First-principles data

Measurements on BaCl2 (Fm-3m) find a volume of 32.95 Å³/atom (diffraction). TPSS predicts that fluorite-type BaCl$_{2}$ has a volume per atom of 33.1 A^3/atom. r2SCAN+rVV10 predicts that a 2D sheet of GeSb$_{2}$Se$_{4}$ (remark: doubtful) has an ionization energy of 5.76 eV. r2SCAN gives B2 FeRh an elastic-constant Debye temperature T$_{D}$ of 409.9 K. PET-OMAD-S+D3(BJ) (machine-learned potential) predicts that trigonal WSSe in P3m1 has a heat of formation of -0.79 eV/atom.